First-principles data

Q: What does DFT (r2SCAN) give for monoclinic K2S2O5 [P2_1/m]?
A: The highest vibration at Γ, without the longitudinal shift is 1176 cm⁻¹, the strongest Raman line between 120 and 400 cm⁻¹ is 231 cm⁻¹, the scattering efficiency of the strongest Raman line between 120 and 400 cm⁻¹ is 188.9 10⁻⁹ per cm and steradian, the scattering efficiency of all the Raman lines between 120 and 400 cm⁻¹, longitudinal ones aside is 269.0 10⁻⁹ per cm and steradian and the share of the strongest Raman line between 120 and 400 cm⁻¹ in the spectrum's area is 40 %.

Task: estimate the DFT (r2SCAN) result for orthorhombic K2PtP2 [Cmcm].
Answer: density 4.53 g/cm³, cohesive energy 3.26 eV/atom and states at Fermi level 0.59 per eV per atom

Q: What does DFT (r2SCAN) give for ScBeB4 [Cmmm]?
A: The energy of formation is -0.5 eV per atom.

In the lab, CeRh3B (Pm-3m) shows a band gap of 0 eV (a metal, no gap).
Task: estimate the DFT (PBEsol) result for CeRh3B [Pm-3m].
Answer: calculated band gap 0.0 eV